Calculated properties

Nb2Te2I3Cl3 (P-1) by r2SCAN+D4 => heat of formation -0.91 eV atom⁻¹
In3GaS4 (P1) by PBE => heat of formation -0.54 eV atom⁻¹
Ce2HfO6 (I4/mmm) by r2SCAN+rVV10 => heat of formation -3.73 eV atom⁻¹
alpha-CrF4 (P42/mnm) by r2SCAN => heat of formation -2.70 eV atom⁻¹; vs observed: formation enthalpy = -1203 kJ/mol (give or take 0.027, at 298 K, from gas-phase and heterogeneous equilibria)
CaGd2Se4 (Fd-3m) by r2SCAN => heat of formation -2.14 eV atom⁻¹
LuZn2Al2 (Cmmm) by r2SCAN => heat of formation -0.31 eV atom⁻¹
GdAg2In (Fm-3m) by r2SCAN => heat of formation -0.38 eV atom⁻¹
K2NaBi (P63/mmc) by PBE => heat of formation -0.41 eV atom⁻¹